Calculated properties

Compound; Symmetry; experimental value; Theory; Remark; Heat of formation [eV/atom]
HfNb₂CN₂; P3m1; -; SCAN; doubtful: it includes the strain energy of another functional's geometry; -1.2
LiNbWO₆; R3; -; PBE; -; -2.4
A15 Mo₃Ga; Pm3̄n; formation enthalpy -0.172 eV/atom (powder, high-temperature direct synthesis calorimetry); PBEsol; -; -0.2
HfTiO₄ (hafnium titanate); P4̄m2; HfTiO4 (orthorhombic alpha-PbO2 type, disordered, Pbcn): formation enthalpy -2034 kJ/mol (powder, 298 K, oxide-melt solution calorimetry with tabulated oxide enthalpies); LAK; doubtful: it includes the strain energy of another functional's geometry; -3.6
TiSiC2; P-4m2; -; PBEsol; -; 0.0
Ni₂GeSi; P2₁/m; -; PBE; -; -0.4
Cs₂IBr; Fm3̄m; -; WC; -; -2.0
YVFe11; Imm2; -; PBE; -; -0.1
WMoSe4; P-6m2; -; SevenNet-l3i5 (machine-learned potential); doubtful: it includes the strain energy of another functional's geometry; -0.6
ZrTi₂Pb₂Sn₂; Fmmm; -; PBE; -; 0.0
Fe₂CoNi; Pmmm; -; PBE; doubtful: it includes the strain energy of another functional's geometry; 0.0
TaW₂Mo; C2/c; -; PBEsol; -; -0.1